formula	space group	case	method	remark	result	experiment
MgTiIrAl	F-43m, cubic	+1.6% biaxial strain in the (001) plane	MACE-MPA-0 (machine-learned potential)	-	energy difference ΔE with respect to the unstrained lattice 3.352 meV atom⁻¹; average in-plane stress (tensile positive) 2.247 GPa	-
InAu2Al	P4/mmm, tetragonal	-	MACE-MPA-0 (machine-learned potential)	doubtful: it relaxed to a cell whose proportions differ from the given one's by over 8%	atomic volume 19.0 Å^3/atom	-
Fr2BaCl4	I4/mmm, tetragonal	on the lattice of Fr2PbCl4	HISS	-	lowest Γ-point phonon frequency excluding acoustic modes (imaginary reported as negative) -42.58 1/cm	-
RbNa2AuO2	Pnnm, orthorhombic	-	r2SCAN0	-	calculated energy band gap 4.46 eV	-
LaLiSTe	R-3m, rhombohedral	-0.75% biaxial strain in the (10-10) plane	SevenNet-0 (machine-learned potential)	-	energy difference ΔE with respect to the unstrained lattice 0.580 meV atom⁻¹; average in-plane stress (tensile positive) -0.449 GPa	-
Ba2GaO3Br	P4/nmm	-	hybrid DFT (HSE06)	-	calculated minimum direct band gap 3.523 eV; directionally averaged hole effective mass (harmonic mean) 1.747 m₀	-
CuZnInSe3	Cm, monoclinic	-	DFT (PBEsol)	-	polycrystalline shear modulus in the Voigt-Reuss-Hill approximation 24.43 GPa; polycrystalline Young's modulus (Hill) 64.92 GPa; ν_VRH 0.329; longitudinal sound speed in the polycrystalline material 4.113 km/s; transverse sound velocity vt of the polycrystalline aggregate 2.077 km/s; elastic-constant Debye temperature TD 242.1 K	CuZnInSe3 (alloy, F-43m): Debye temperature 223 K (calorimetric, fit of Cp/T against T² below 6 K)
CsKGaInCl6	R3, rhombohedral	-	DFT (PBEsol)	-	elastic-constant Debye temperature TD 151.3 K	-